MoO(OH) [R3m]; r2SCAN+U; calculated density 5.10 g cm⁻³; energy relative to competing phases 37 meV per atom
CdGe4Te4Se [P3m1]; r2SCANh; enthalpy of formation -0.14 eV atom⁻¹
rhombohedral BaYbFe6Pt2Sb24 [R-3]; r2SCAN; magnetic moment per atom 0.00 μB per atom
α-PbO2-type SnO2 [Pbcn]; HSE06; computed E_g (direct) 3.22 eV; calculated density 7.07 g cm⁻³; energy relative to competing phases 19 meV per atom [expt.: SnO2 (Pbcn): band gap 3.74 eV (film, optical transmission); SnO2 (cassiterite, P42/mnm): density 6.95 g/cm³ (single crystal)]